formula; symmetry; case; theory; result; measured
GdFe6Sn6; #191; -; PBE+U; "lattice constant a 5.434 Å; lattice constant c 8.985 Å"; -
NbW2MoS8; #156; -0.8% isotropic strain within the (0001) plane; PBE+D3(BJ); "lattice constant a 3.162 Å; lattice constant c 24.09 Å; density 6.474 g/cm³; mean distance to the nearest neighbour 2.414 Å; shortest distance from S to its first shell of neighbours 2.401 Å; longest distance from S to its first shell of neighbours 2.437 Å"; -
ZrNb5N6; #155; -; PBEsol; "lattice constant a 5.175 Å; lattice constant c 16.49 Å; density 8.333 g/cm³; mean distance to the nearest neighbour 2.183 Å; shortest distance from Nb to its first shell of neighbours 2.170 Å; longest distance from Nb to its first shell of neighbours 2.210 Å"; -
BiNiO3; #161; -; PBEsol; "lattice constant a 5.424 Å; lattice constant c 13.07 Å; density 9.444 g/cm³; mean distance to the nearest neighbour 2.021 Å; shortest distance from Bi to its first shell of neighbours 2.368 Å; longest distance from Bi to its first shell of neighbours 2.392 Å"; -
InGaSSe; #187; under uniaxial strain of -1% in the [1-100] direction; PBE+D3(BJ); "lattice constant a 3.780 Å; lattice constant c 16.15 Å; density 4.881 g/cm³; mean distance to the nearest neighbour 2.502 Å; shortest distance from In to its first shell of neighbours 2.608 Å; longest distance from In to its first shell of neighbours 2.777 Å"; -
α-AlF3; -; under an applied pressure of 2 GPa; PBE; "lattice constant a 4.921 Å; lattice constant c 12.58 Å; density 3.171 g/cm³; mean distance to the nearest neighbour 1.817 Å; shortest distance from Al to its first shell of neighbours 1.817 Å; longest distance from Al to its first shell of neighbours 1.817 Å"; "AlF3 (R-3c) at ambient pressure: a = 4.931, c = 12.446 Å (diffraction); AlF3 (trigonal, R-3c) at ambient pressure: density = 3.1 g/cm³"
NbPtSe2Te2; P2/m; at 2 GPa; PBE+D3(BJ); "lattice constant a 5.609 Å; lattice constant b 3.651 Å; lattice constant c 6.730 Å; density 8.452 g/cm³; mean distance to the nearest neighbour 2.624 Å; shortest distance from Te to its first shell of neighbours 2.680 Å"; -
Mg2Zn3O5; #119; under an applied pressure of 12 GPa; PBE; "lattice constant a 3.207 Å; lattice constant c 21.97 Å; density 4.773 g/cm³; mean distance to the nearest neighbour 1.939 Å"; -